Relaxed structures from a DFT study of Na on Zr's site in ZrSiO4 (I41/amd)

They can include metastable forms and reference structures, such as a clean host or a free molecule. Learned potentials proposed many of the starting structures, and made any amorphous part.

A periodic cell (NaO168Si42Zr41, charge +1), relaxed in r2SCAN with forces of up to 0.14 eV/Å left:
252
Lattice="-13.2452 0 5.988 -6.6226 -13.2452 0 3.3113 3.3113 14.9701" pbc="T T T"
Si -3.286 -4.959 0.749
O -6.658 -12.508 1.141
O -9.932 -12.816 1.822
O -7.072 -9.995 1.783
O -3.328 -6.178 1.829
O -3.284 -3.735 1.819
Si -6.612 -4.92 2.222
Zr -3.32 -1.644 2.255
Si -6.737 -11.536 2.416
O -7.688 -8.988 2.71
O -5.242 -8.255 2.72
O -5.402 -1.626 2.686
O -1.206 -1.593 2.661
O -12.065 -11.583 3.34
O -5.4 -4.956 3.316
O -7.831 -4.928 3.305
O -5.441 -11.561 3.364
O -7.903 -11.745 3.485
Zr -9.915 -4.969 3.731
Zr -3.306 -4.951 3.739
Zr -9.991 -11.607 3.784
Si -6.427 -8.413 3.761
Si -6.626 -1.652 3.752
O -9.814 -7.101 4.113
O -9.96 -9.522 4.172
O -3.218 -7.045 4.206
O -9.937 -2.87 4.175
O -3.303 -2.871 4.166
O -3.342 -0.441 4.182
O -6.726 -7.128 4.699
O -13.306 -9.49 4.83
O -13.304 -7.076 4.812
O -6.621 -2.88 4.819
O -6.637 -0.439 4.834
O -6.453 -9.554 4.905
O 0.031 -0.455 4.853
Si -9.917 -8.291 5.223
Zr -13.238 -4.972 5.223
Zr -6.619 -4.981 5.207
Si -3.315 -1.66 5.25
Si -9.938 -1.644 5.24
Zr -13.29 -11.603 5.254
Zr -6.641 -11.632 5.336
O -4.526 -4.985 5.647
O -15.386 -11.56 5.669
O -11.193 -11.592 5.69
O -8.746 -11.582 5.731
O -17.834 -11.515 5.663
O -11.142 -5.001 5.651
O -8.701 -4.973 5.651
O -2.082 -4.946 5.658
O -8.714 -8.321 6.315
O -15.637 -8.249 6.343
O -11.164 -8.244 6.275
O -4.518 -8.237 6.31
O -4.533 -1.665 6.322
O -2.09 -1.654 6.312
O -11.163 -1.631 6.313
O -8.721 -1.647 6.32
Si -16.612 -11.547 6.739
Zr -13.24 -8.275 6.71
Zr -6.618 -8.295 6.749
Si -9.921 -4.97 6.725
Si -3.307 -4.968 6.725
Zr -6.619 -1.667 6.744
Si -9.977 -11.591 6.772
Zr -13.241 -1.648 6.754
O -13.252 -6.185 7.141
O -6.602 -6.199 7.132
O -13.279 -10.358 7.162
O -6.64 -10.376 7.21
O -6.606 -3.762 7.159
O -13.23 -3.729 7.158
O -6.647 0.441 7.168
O -0.002 0.431 7.193
O -9.982 -10.367 7.835
O -16.638 -10.323 7.813
O -9.912 -6.188 7.799
O -3.3 -6.184 7.803
O -9.934 -3.741 7.789
O -3.32 -3.749 7.8
O -3.35 0.433 7.841
O -9.972 0.471 7.808
Si -13.269 -11.583 8.238
Zr -9.918 -8.28 8.231
Zr -3.306 -8.284 8.229
Si -13.238 -4.965 8.218
Si -6.6 -4.986 8.229
Zr -3.307 -1.658 8.242
Zr -9.925 -1.639 8.226
Zr -16.496 -8.25 8.345
Si -0.012 1.646 8.272
O -14.421 -8.28 8.628
O -12.01 -8.28 8.624
O -12.033 -1.593 8.638
O -1.218 -1.625 8.639
O -7.836 -8.261 8.662
O -5.407 -8.284 8.651
O -7.836 -1.655 8.667
O -5.4 -1.671 8.661
O -14.492 -11.583 9.305
O -12.05 -11.586 9.312
O -14.457 -4.966 9.289
O -12.013 -4.973 9.28
O -7.824 -4.98 9.298
O -5.388 -4.984 9.326
O -1.236 1.642 9.331
O 1.216 1.652 9.328
Zr -16.578 -11.591 9.742
Si -13.208 -8.284 9.719
Si -6.616 -8.269 9.735
Zr -9.916 -4.966 9.714
Zr -3.295 -4.974 9.709
Si -6.612 -1.663 9.739
Si -13.237 -1.638 9.731
Si 0.004 -1.628 9.704
Zr -3.329 1.646 9.749
O -9.931 -7.061 10.144
O -3.356 -7.073 10.148
O -9.932 -2.869 10.135
O -9.926 -0.435 10.145
O -16.491 -9.498 10.201
O -9.93 -9.498 10.157
O -3.264 -2.894 10.158
O -3.344 -0.454 10.187
O -13.234 -9.5 10.79
O -6.643 -9.493 10.8
O -13.229 -7.063 10.78
O -6.597 -7.051 10.812
O -13.238 -2.882 10.767
O -6.606 -2.884 10.81
O -6.591 -0.446 10.814
O 0.014 -0.419 10.794
Si -9.93 -8.275 11.222
Si -3.326 -8.317 11.185
Zr -13.235 -4.972 11.197
Si -9.923 -1.657 11.219
Si -3.289 -1.685 11.247
Zr -6.63 1.652 11.23
Zr 0.002 1.674 11.24
Si -16.518 -8.268 11.261
Zr -6.601 -4.961 11.254
O -2.037 -5.141 11.559
O -11.143 -4.964 11.621
O -8.702 -4.965 11.639
O -17.771 -11.623 11.662
O -15.334 -11.612 11.652
O -4.533 1.658 11.659
O -2.091 1.657 11.665
O 2.099 1.651 11.659
O -4.461 -4.865 11.766
O -4.547 -8.367 12.256
O -15.313 -8.281 12.334
O -11.149 -8.279 12.292
O -8.711 -8.266 12.295
O -11.142 -1.659 12.291
O -8.701 -1.657 12.29
O -2.06 -1.634 12.302
O -4.479 -1.779 12.361
Zr -13.23 -8.286 12.721
Zr -6.637 -8.265 12.726
Si -3.176 -5.16 12.705
Si -9.932 -4.966 12.703
Zr -13.236 -1.665 12.719
Zr -6.608 -1.663 12.738
Zr 0.025 -1.608 12.691
Si -9.927 1.64 12.726
Si -3.312 1.668 12.73
O -13.246 -10.376 13.143
O -13.236 -6.191 13.112
O -13.231 -3.745 13.111
O -6.61 0.431 13.15
O -6.619 -10.349 13.156
O -6.626 -6.176 13.15
O -6.655 -3.749 13.161
O 0.024 0.464 13.152
O -3.335 -6.345 13.746
O -16.56 -10.376 13.782
O -9.932 -10.353 13.796
O -9.95 -6.188 13.772
O -2.597 -3.902 13.756
O -9.944 -3.747 13.775
O -9.924 0.428 13.804
O -3.311 0.454 13.811
Zr -3.344 -8.336 14.107
Zr -9.935 -8.264 14.217
Si -13.246 -4.969 14.169
Si -6.657 -4.966 14.245
Zr -9.925 -1.663 14.21
Si -6.617 1.653 14.221
Si 0.012 1.679 14.23
Zr -3.27 -1.586 14.283
O -12.024 -8.29 14.632
O -7.848 -8.28 14.646
O -5.407 -8.248 14.641
O -7.834 -1.664 14.645
O -12.018 -1.638 14.625
O -5.397 -1.637 14.641
O -1.174 -1.61 14.626
O -14.461 -8.278 14.652
O -1.592 -4.521 14.684
O -14.463 -4.961 15.235
O -12.032 -4.97 15.247
O -7.928 -4.992 15.272
O -7.837 1.651 15.293
O -5.399 1.664 15.295
O -1.208 1.672 15.3
O 1.24 1.682 15.297
O -5.534 -4.94 15.382
Si -13.237 -8.29 15.712
Si -6.628 -8.284 15.72
Zr -9.961 -4.969 15.694
Na -3.423 -4.85 15.719
Si -6.612 -1.658 15.718
Zr -9.929 1.639 15.71
Zr -3.31 1.702 15.726
O -16.556 -9.521 16.099
O -9.948 -7.052 16.14
O -9.938 -2.884 16.135
O -3.327 -2.734 16.056
O -9.91 -0.444 16.137
O -9.943 -9.476 16.151
O -3.276 -0.337 16.169
O -13.252 -2.862 16.729
O -13.234 -9.503 16.79
O -13.219 -7.067 16.774
O -6.669 -7.088 16.816
O -6.628 -2.871 16.8
O -6.615 -0.436 16.793
Zr -13.211 -4.958 17.118
Si -9.959 -8.261 17.222
Zr -6.68 -4.998 17.158
Si -9.916 -1.664 17.204
Zr -6.619 1.658 17.217
O -11.146 -5.001 17.598
O -8.72 -4.968 17.649
O -8.709 1.646 17.641
O -4.535 1.676 17.653
O -15.344 -8.341 18.236
O -11.178 -8.272 18.297
O -8.703 -1.682 18.286
O -11.133 -1.629 18.276
Zr -13.26 -8.267 18.701
Si -9.957 -4.979 18.7
Si -9.926 1.626 18.71
O -13.085 -3.693 18.973
O -13.28 -6.156 19.09
O -6.637 2.892 19.146
O -9.92 0.424 19.798
O -9.925 2.838 19.804
Si -13.298 -4.86 20.04
O -11.998 -1.658 20.636

A periodic cell (NaO168Si42Zr41, atomic moments summing to 0.9 μB), relaxed in r2SCAN:
252
Lattice="-13.2452 0 5.988 -6.6226 -13.2452 0 3.3113 3.3113 14.9701" pbc="T T T"
O -4.457 -8.247 0.359
Si -3.346 -4.959 0.747
O -6.625 -10.627 1.144
O 0.005 0.248 1.244
O -9.923 -12.811 1.807
O -3.27 -6.168 1.821
O -3.368 -3.732 1.811
Zr -3.285 -1.642 2.229
Si -6.622 -11.739 2.267
O -5.393 -1.468 2.583
Si -6.623 -4.26 2.743
O -1.227 -1.724 2.685
O -7.925 -8.274 2.857
O -5.317 -8.277 2.857
O -7.84 -11.677 3.349
O -12.039 -11.621 3.32
O -7.87 -5.111 3.284
O -5.38 -5.116 3.284
Si -6.618 -1.559 3.627
Zr -9.925 -11.58 3.739
Zr -9.949 -4.991 3.74
Zr -3.301 -4.994 3.737
Si -6.621 -8.316 3.767
O -6.621 -3.141 4.097
O -9.878 -2.877 4.144
O -9.978 -9.522 4.198
O -9.978 -7.04 4.201
O -3.266 -7.039 4.201
O -3.373 -2.882 4.152
O -3.327 -0.442 4.17
O -13.208 -9.505 4.794
O -13.211 -7.05 4.812
O -0.005 -0.473 4.819
O -6.623 -9.539 4.86
O -6.623 -7.12 4.91
O -6.619 -0.581 4.888
Zr -13.245 -11.564 5.229
Zr -6.625 -11.611 5.243
Si -9.942 -8.284 5.24
Zr -13.252 -4.979 5.243
Si -9.898 -1.672 5.235
Si -3.343 -1.668 5.231
Zr -6.625 -5.149 5.314
O -17.748 -11.633 5.648
O -15.315 -11.594 5.672
O -11.172 -11.611 5.665
O -8.721 -11.591 5.671
O -8.702 -4.96 5.676
O -4.549 -4.963 5.68
O -11.154 -4.938 5.667
O -2.099 -4.939 5.672
O -15.264 -8.284 6.255
O -11.151 -8.277 6.333
O -8.72 -8.281 6.32
O -4.526 -8.275 6.324
O -11.116 -1.688 6.309
O -8.66 -1.71 6.297
O -4.576 -1.703 6.302
O -2.124 -1.667 6.31
Si -16.547 -11.602 6.737
Si -9.946 -11.587 6.727
Zr -13.251 -8.271 6.745
Si -9.935 -4.954 6.737
Si -3.317 -4.953 6.741
Zr -13.233 -1.714 6.713
Zr -6.625 -8.335 6.764
Zr -6.625 -1.583 6.853
O -13.238 -10.365 7.147
O -6.621 -3.724 7.088
O -6.625 -10.392 7.182
O -13.248 -6.19 7.161
O -6.624 -6.181 7.21
O -13.254 -3.776 7.151
O -0.006 0.417 7.165
O -6.626 0.457 7.184
O -16.554 -10.395 7.82
O -9.943 -10.371 7.808
O -9.931 -6.173 7.806
O -3.318 -6.167 7.82
O -9.927 -3.741 7.817
O -3.316 -3.734 7.817
O -9.912 0.411 7.796
O -3.333 0.434 7.792
Si -13.251 -11.554 8.245
Zr -16.633 -8.275 8.203
Zr -9.945 -8.262 8.225
Zr -3.312 -8.268 8.235
Si -13.248 -4.98 8.239
Si -6.622 -4.911 8.231
Zr -9.952 -1.657 8.246
Zr -3.297 -1.644 8.224
Si -0.003 1.632 8.241
O -14.478 -8.278 8.645
O -12.03 -8.266 8.675
O -7.848 -8.281 8.661
O -5.405 -8.282 8.665
O -12.015 -1.724 8.675
O -7.836 -1.644 8.686
O -5.403 -1.631 8.687
O -1.224 -1.649 8.656
O -18.649 -11.679 9.336
O -14.466 -11.578 9.314
O -12.029 -11.567 9.307
O -14.463 -4.952 9.312
O -12.026 -4.969 9.305
O -7.84 -4.898 9.299
O -5.402 -4.895 9.3
O -1.225 1.642 9.305
O 1.218 1.651 9.31
Zr -16.568 -11.573 9.736
Zr -9.938 -11.554 9.708
Si -13.273 -8.265 9.724
Si -6.629 -8.265 9.733
Zr -9.94 -4.95 9.726
Zr -3.307 -4.949 9.721
Si -13.246 -1.692 9.732
Si 0 -1.645 9.726
Si -6.621 -1.634 9.768
O -9.926 -7.029 10.144
O -3.312 -0.397 10.119
O -16.519 -9.518 10.191
O -9.934 -9.471 10.154
O -3.32 -7.035 10.172
O -9.924 -2.864 10.167
O -3.309 -2.845 10.167
O -9.931 -0.429 10.154
O -13.259 -9.479 10.806
O -6.636 -9.484 10.802
O -13.267 -7.047 10.803
O -6.622 -7.029 10.784
O -13.246 -2.895 10.821
O -6.609 -2.85 10.832
O -6.63 -0.409 10.818
O 0.008 -0.424 10.795
Zr -13.263 -11.558 11.229
Si -16.551 -8.278 11.23
Si -3.315 -8.275 11.234
Si -9.934 -8.242 11.219
Zr -13.252 -4.969 11.238
Zr -6.639 -4.952 11.239
Si -9.935 -1.638 11.233
Si -3.312 -1.597 11.198
Zr 0.007 1.673 11.223
O -11.161 -4.939 11.645
O -4.539 1.711 11.639
O -2.093 1.707 11.636
O 2.094 1.666 11.648
O -17.78 -11.594 11.667
O -15.335 -11.595 11.664
O -8.721 -4.936 11.652
O -4.533 -4.941 11.657
O -2.088 -4.943 11.66
O -15.34 -8.266 12.321
O -4.549 -8.293 12.28
O -11.16 -8.233 12.284
O -8.715 -8.23 12.29
O -11.153 -1.638 12.305
O -8.713 -1.631 12.306
O -4.525 -1.538 12.283
O -2.098 -1.537 12.281
Si -16.559 -11.58 12.728
Zr -13.253 -8.257 12.723
Zr -6.613 -8.259 12.726
Si -3.31 -5.124 12.689
Si -9.946 -4.919 12.719
Zr -13.247 -1.663 12.716
Zr 0.014 -1.65 12.712
Zr -6.639 -1.636 12.734
Si -3.314 1.781 12.684
O -6.623 -10.365 13.135
O -13.258 -10.347 13.144
O -6.629 -6.158 13.133
O -6.612 -3.723 13.147
O -0.009 0.442 13.133
O -13.248 -6.17 13.157
O -13.25 -3.737 13.162
O -6.613 0.456 13.151
O -3.307 -3.579 13.583
O -3.313 -6.263 13.745
O -16.555 -10.361 13.801
O -9.937 -10.266 13.766
O -9.965 -6.137 13.787
O -9.949 -3.698 13.784
O -9.931 0.45 13.807
O -3.315 0.583 13.796
Zr -3.309 -1.397 14.128
Zr -9.937 -8.181 14.205
Si -13.246 -4.953 14.235
Si -6.637 -4.948 14.235
Zr -9.931 -1.631 14.23
Si -6.627 1.68 14.215
Si 0.005 1.663 14.206
Zr -3.312 -8.283 14.277
O -12.031 -8.251 14.639
O -5.427 -8.309 14.624
O -7.854 -8.243 14.646
O -12.026 -1.649 14.645
O -7.805 -1.621 14.641
O -14.469 -8.254 14.652
O -5.347 -1.63 14.661
O -1.279 -1.64 14.657
O -3.326 -3.466 14.93
O -7.912 -4.955 15.237
O -14.471 -4.953 15.302
O -12.029 -4.943 15.307
O -5.474 -4.933 15.33
O 1.216 1.633 15.285
O -7.84 1.672 15.293
O -5.395 1.69 15.266
O -1.229 1.677 15.257
Si -13.247 -8.256 15.718
Si -6.626 -8.27 15.714
Zr -9.921 -4.921 15.73
Si -6.589 -1.636 15.725
Zr -9.936 1.677 15.717
Zr -3.308 1.814 15.673
Na -3.307 -5.297 15.939
O -16.556 -9.483 16.133
O -9.941 -9.408 16.096
O -9.932 -2.838 16.138
O -9.931 -0.411 16.147
O -9.95 -7.003 16.158
O -3.312 -0.383 16.214
O -13.251 -9.48 16.785
O -6.632 -7.069 16.804
O -13.237 -7.04 16.792
O -13.263 -2.859 16.794
O -6.662 -2.846 16.794
O -6.573 -0.405 16.782
Si -9.94 -8.228 17.215
Zr -13.218 -4.959 17.23
Zr -6.542 -4.957 17.188
Si -9.932 -1.629 17.218
Zr -6.638 1.683 17.205
O -8.695 -4.944 17.621
O -8.713 1.664 17.637
O -4.534 1.848 17.556
O -11.141 -4.933 17.658
O -15.326 -8.294 18.271
O -11.15 -8.29 18.296
O -11.157 -1.651 18.284
O -8.719 -1.627 18.291
Zr -13.264 -8.271 18.718
Si -9.895 -4.955 18.706
Si -9.933 1.659 18.71
O -13.233 -6.174 19.129
O -13.257 -3.733 19.131
O -6.599 2.868 19.14
O -9.934 0.418 19.761
O -9.927 2.859 19.793
Si -13.227 -4.957 20.222
O -12.065 -1.638 20.62

A periodic cell (NaO64Si16Zr15, charge +1), relaxed in HSE06 with forces of up to 0.13 eV/Å left:
96
Lattice="6.6226 -6.6226 5.988 6.6226 6.6226 5.988 -6.6226 -6.6226 5.988" pbc="T T T"
O -1.167 -1.604 2.625
O 1.236 -1.583 2.681
Si 0.003 -1.66 3.743
Zr 3.306 1.651 3.76
O 3.289 -2.844 4.161
O 3.278 -0.431 4.178
O -0.076 -2.894 4.805
O -0.055 -0.491 4.862
Zr -0.028 -5.013 5.203
Si 3.241 -1.646 5.266
O 2.07 -4.951 5.637
O 4.516 -4.893 5.639
O 4.53 1.653 5.642
O -2.122 -4.968 5.654
O -4.556 -4.916 5.653
O 2.099 1.613 5.683
O 1.961 -1.692 6.287
O 4.35 -1.619 6.411
Si -3.342 -4.939 6.737
Si 3.296 -4.949 6.71
Zr -0.053 -1.717 6.713
Na 6.474 -1.508 6.737
Si 3.33 1.635 6.737
Zr 6.682 5.02 6.763
O 0.026 -6.227 7.116
O 6.6 -5.855 7.121
O 6.586 0.616 7.064
O -0.072 -3.794 7.153
O 6.657 3.003 7.187
O 3.315 -6.179 7.75
O -3.313 -6.158 7.821
O 3.263 -3.762 7.825
O -3.362 -3.724 7.822
O 6.196 -3.343 7.797
O 3.312 0.435 7.834
O 3.353 2.865 7.792
Zr 3.373 -8.265 8.154
Si -0.013 -5.025 8.222
Zr 3.247 -1.674 8.185
Si 6.612 1.725 8.21
Zr -3.269 -8.25 8.273
Si 6.528 -4.891 8.399
O 1.28 -8.465 8.556
O 1.221 -1.689 8.638
O 5.589 -2.379 8.698
O -1.182 -1.687 8.652
O 8.021 -1.648 8.73
O -1.134 -8.188 8.769
O -1.197 -5.085 9.339
O 1.207 -4.978 9.292
O 5.396 1.687 9.297
O 7.809 1.678 9.314
O 7.812 -4.954 9.36
O 5.363 -5.092 9.465
Si 0.147 -8.488 9.705
Zr 3.276 -4.931 9.73
Si 0.031 -1.689 9.731
Zr 3.313 1.659 9.715
Zr 9.9 1.688 9.735
Si 6.831 -1.805 9.757
O 3.435 -7.02 9.997
O 3.297 -9.469 10.102
O 3.427 -0.461 10.122
O 3.322 -2.862 10.17
O 10.031 -2.873 10.189
O 10.039 -0.413 10.182
O -0.011 -9.678 10.733
O 6.531 -0.524 10.692
O 0.721 -7.246 10.764
O 0.031 -2.877 10.826
O 0.031 -0.475 10.81
O 6.807 -2.937 10.907
Zr -0.032 -11.649 11.114
Si 3.234 -8.185 11.063
Si 3.369 -1.644 11.241
Si 10.007 -1.638 11.237
Zr 6.608 -5.03 11.305
Zr 0.015 -4.904 11.273
O 2.105 -4.921 11.637
O 1.686 -7.853 11.665
O 4.521 -4.974 11.713
O 4.196 -8.256 12.342
O 4.569 -1.682 12.348
O 2.138 -1.586 12.309
O 8.765 -1.615 12.265
O 11.219 -1.631 12.308
Zr 6.665 -1.699 12.724
Si 3.291 -4.952 12.753
O 6.597 -6.252 13.142
O 6.58 -3.8 13.184
O 3.235 -6.171 13.825
O 3.294 -3.729 13.828
Si 6.603 -5.041 14.215
Zr 3.37 -8.249 14.34
O 5.379 -5.074 15.269
O 7.838 -5.065 15.263

A periodic cell (NaO64Si16Zr15, net moment 1 μB), relaxed in HSE06 with forces of up to 0.29 eV/Å left:
96
Lattice="6.6226 -6.6226 5.988 6.6226 6.6226 5.988 -6.6226 -6.6226 5.988" pbc="T T T"
O -1.226 -1.531 2.616
O 1.226 -1.532 2.615
Si 0 -1.588 3.657
Zr 3.296 1.657 3.752
O -0.001 -3.171 4.111
O 3.263 -2.875 4.142
O 3.304 -0.443 4.169
O 0 -0.568 4.878
Zr 0.001 -5.131 5.318
Si 3.248 -1.672 5.253
O -4.506 -4.974 5.669
O -2.072 -4.968 5.692
O 2.071 -4.967 5.693
O 4.506 -4.976 5.67
O 4.59 1.647 5.681
O 2.125 1.656 5.677
O 1.955 -1.744 6.236
O 4.393 -1.636 6.363
Si 3.35 1.651 6.749
Zr 6.622 5.056 6.714
Si -3.305 -4.964 6.753
Si 3.305 -4.964 6.753
Zr 0.001 -1.573 6.853
Na 6.626 -1.916 6.971
O -0.001 -3.724 7.056
O 6.624 -6.254 7.204
O 0 -6.17 7.227
O 6.621 -3.918 7.179
O 6.623 2.883 7.239
O -3.287 -6.183 7.828
O 3.285 -6.183 7.827
O -3.325 -3.767 7.845
O 3.326 -3.766 7.845
O 3.275 0.441 7.82
O 3.367 2.877 7.811
Zr -3.318 -8.278 8.236
Zr 3.318 -8.278 8.233
Si 0 -4.875 8.205
Zr 3.401 -1.655 8.22
Si 6.622 -5.041 8.28
O -1.22 -8.278 8.669
O 1.22 -8.28 8.668
O -1.223 -1.586 8.678
O 1.223 -1.586 8.679
Si 6.622 2.345 8.745
O 5.322 -1.651 8.856
O 7.924 -1.653 8.858
O -1.206 -4.821 9.291
O 1.207 -4.817 9.291
O 5.38 1.497 9.291
O 7.865 1.497 9.291
O 5.418 -5.047 9.374
O 7.827 -5.046 9.373
Si 0.001 -8.437 9.687
Zr 3.326 -4.966 9.736
Si 0 -1.51 9.726
Zr 3.294 1.63 9.742
Zr 9.95 1.63 9.745
Si 6.622 -1.688 9.766
O 3.359 -9.497 10.13
O 3.318 -7.066 10.157
O 3.28 -2.904 10.194
O 9.967 -2.904 10.193
O 3.288 -0.43 10.189
O 9.957 -0.43 10.188
O 0.01 -6.877 10.57
O 0 -9.524 10.786
O 0 -2.734 10.813
O 0 -0.343 10.829
O 6.621 -2.914 10.859
O 6.622 -0.5 10.911
Zr 0 -4.696 11.128
Si 3.374 -8.295 11.241
Si 3.313 -1.664 11.231
Si 9.933 -1.664 11.231
Zr -0.001 -11.512 11.321
Zr 6.623 -4.969 11.261
O 2.031 -4.979 11.669
O 4.496 -4.967 11.664
O -0.013 -6.769 11.872
O 4.667 -8.366 12.224
O 2.092 -1.66 12.304
O 4.526 -1.664 12.321
O 8.718 -1.665 12.319
O 11.153 -1.66 12.304
O 2.23 -8.257 12.352
Si 3.272 -4.972 12.737
Zr 6.624 -1.682 12.737
O 6.622 -6.132 13.16
O 6.622 -3.731 13.176
O 3.348 -6.181 13.809
O 3.255 -3.746 13.799
Zr 3.222 -8.277 14.211
Si 6.623 -4.934 14.263
O 5.394 -4.935 15.303
O 7.851 -4.935 15.304

A periodic cell (NaO64Si16Zr15, charge -1), relaxed in HSE06:
96
Lattice="6.6226 -6.6226 5.988 6.6226 6.6226 5.988 -6.6226 -6.6226 5.988" pbc="T T T"
O -1.204 -1.708 2.657
O 1.235 -1.673 2.728
Si -0.021 -1.674 3.757
Zr 3.312 1.64 3.76
O 3.309 -2.855 4.153
O 3.267 -0.436 4.164
O -0.101 -0.46 4.833
O -0.095 -2.876 4.852
Zr -0.008 -4.984 5.239
Si 3.236 -1.651 5.255
O 4.508 -4.957 5.643
O -4.507 -4.959 5.662
O -2.088 -4.941 5.679
O 2.08 -4.906 5.655
O 2.097 1.648 5.676
O 4.525 1.643 5.654
O 1.948 -1.674 6.243
O 4.37 -1.614 6.36
Si 3.304 -4.936 6.722
Zr -0.019 -1.669 6.742
Si 3.322 1.646 6.743
Zr 6.667 4.973 6.747
Si -3.308 -4.942 6.751
Na 6.46 -1.731 6.863
O 6.661 -3.888 7.117
O 6.609 0.558 7.069
O 6.621 -6.283 7.236
O 0.044 -6.188 7.156
O -0.06 -3.758 7.196
O 6.642 2.934 7.183
O -3.293 -6.168 7.823
O 3.306 -6.172 7.756
O -3.335 -3.739 7.848
O 3.302 -3.741 7.822
O 3.293 0.451 7.836
O 3.348 2.874 7.797
Zr 3.366 -8.269 8.163
Si 6.638 -5.004 8.242
Zr 3.395 -1.637 8.227
Si 6.615 1.666 8.22
Zr -3.29 -8.263 8.267
Si 0.011 -4.991 8.254
O 1.271 -8.396 8.549
O 1.232 -1.66 8.637
O -1.157 -8.146 8.733
O -1.199 -1.651 8.656
O 7.947 -1.67 8.765
O 5.326 -1.659 8.855
O 1.24 -4.957 9.309
O 5.419 -4.951 9.326
O 7.843 -5.013 9.345
O 5.401 1.652 9.312
O 7.825 1.675 9.314
O -1.177 -5.085 9.365
Si 0.116 -8.456 9.674
Zr 3.331 -4.907 9.707
Si 0.038 -1.654 9.727
Si 6.655 -1.666 9.733
Zr 3.292 1.651 9.734
Zr 9.937 1.68 9.733
O 3.428 -7.008 10.009
O 3.244 -9.462 10.113
O 3.295 -2.866 10.2
O 10.024 -2.882 10.189
O 3.295 -0.41 10.201
O 9.994 -0.426 10.186
O -0.038 -9.684 10.622
O 0.657 -7.23 10.769
O 0.023 -2.881 10.803
O 6.672 -2.878 10.843
O 0.032 -0.457 10.82
O 6.673 -0.444 10.83
Si 3.179 -8.174 11.069
Zr 6.616 -4.97 11.236
Si 9.985 -1.652 11.239
Zr -0.002 -11.587 11.286
Zr 0.032 -4.926 11.299
Si 3.337 -1.638 11.252
O 2.123 -4.934 11.643
O 1.622 -7.844 11.659
O 4.535 -4.984 11.667
O 8.757 -1.656 12.277
O 11.193 -1.653 12.307
O 4.558 -1.644 12.333
O 4.115 -8.259 12.36
O 2.134 -1.647 12.35
Si 3.319 -4.966 12.739
Zr 6.656 -1.661 12.7
O 6.606 -6.203 13.128
O 6.591 -3.765 13.172
O 3.245 -6.178 13.82
O 3.342 -3.741 13.81
Si 6.61 -5.003 14.231
Zr 3.301 -8.263 14.355
O 5.372 -5.062 15.267
O 7.85 -5.026 15.271

A periodic cell (NaO64Si16Zr15, charge -2, net moment 1 μB), relaxed in HSE06 with forces of up to 0.38 eV/Å left:
96
Lattice="6.6226 -6.6226 5.988 6.6226 6.6226 5.988 -6.6226 -6.6226 5.988" pbc="T T T"
O -1.219 -1.658 2.68
O 1.219 -1.658 2.681
Zr 3.31 1.66 3.744
Si -0.001 -1.658 3.752
O 3.3 -2.87 4.149
O 3.306 -0.442 4.15
O -0.001 -2.888 4.806
O -0.001 -0.428 4.805
Zr -0.001 -4.97 5.236
Si 3.278 -1.657 5.246
O -4.512 -4.979 5.659
O -2.087 -4.966 5.664
O 2.087 -4.965 5.664
O 4.511 -4.979 5.657
O 2.09 1.652 5.664
O 4.516 1.667 5.659
O 2.009 -1.655 6.26
O 4.422 -1.658 6.35
Si -3.304 -4.97 6.737
Si 3.304 -4.97 6.737
Si 3.306 1.657 6.737
Zr 6.623 4.973 6.73
Zr 0 -1.657 6.763
Na 6.621 -1.663 6.814
O 6.62 -3.866 7.092
O 6.63 0.555 7.078
O 6.625 -6.256 7.2
O 0.001 -6.191 7.166
O -0.001 -3.766 7.169
O 6.62 2.944 7.196
O -3.31 -6.192 7.803
O 3.312 -6.193 7.802
O -3.283 -3.772 7.825
O 3.284 -3.774 7.827
O 3.287 0.459 7.824
O 3.313 2.88 7.802
Zr -3.331 -8.279 8.229
Zr 3.33 -8.279 8.23
Si 0.001 -4.979 8.244
Si 6.623 -4.986 8.224
Zr 3.39 -1.656 8.194
Si 6.624 1.67 8.218
O -1.227 -8.281 8.593
O 1.228 -8.277 8.595
O -1.223 -1.654 8.659
O 1.223 -1.655 8.659
O 5.309 -1.655 8.835
O 7.937 -1.66 8.836
O -1.215 -4.992 9.32
O 1.216 -4.989 9.319
O 5.41 -4.972 9.313
O 7.837 -4.969 9.312
O 5.409 1.652 9.306
O 7.836 1.658 9.309
Si -0.001 -8.303 9.638
Zr 3.313 -4.962 9.733
Si 6.623 -1.658 9.732
Si 0 -1.649 9.723
Zr 3.309 1.648 9.731
Zr 9.938 1.649 9.73
O 3.318 -9.493 10.139
O 3.324 -7.065 10.136
O 3.268 -2.894 10.173
O 9.982 -2.896 10.174
O 3.267 -0.418 10.173
O 9.977 -0.42 10.172
O 0.004 -9.538 10.64
O -0.011 -7.019 10.614
O 0 -2.87 10.808
O 6.621 -2.877 10.838
O 0 -0.433 10.81
O 6.624 -0.437 10.837
Si 3.344 -8.278 11.234
Zr 6.624 -4.968 11.228
Si 3.296 -1.656 11.212
Si 9.95 -1.657 11.212
Zr 0 -11.58 11.289
Zr 0.002 -4.944 11.295
O 2.111 -4.955 11.645
O 4.536 -4.971 11.653
O 4.612 -8.284 12.25
O 2.199 -8.268 12.337
O 2.093 -1.656 12.311
O 4.515 -1.656 12.283
O 8.731 -1.657 12.282
O 11.153 -1.656 12.311
Si 3.318 -4.965 12.725
Zr 6.623 -1.658 12.681
O 6.624 -6.172 13.153
O 6.624 -3.747 13.156
O 3.336 -6.162 13.814
O 3.31 -3.741 13.789
Zr 3.232 -8.277 14.18
Si 6.624 -4.962 14.233
O 5.404 -4.955 15.302
O 7.844 -4.957 15.301
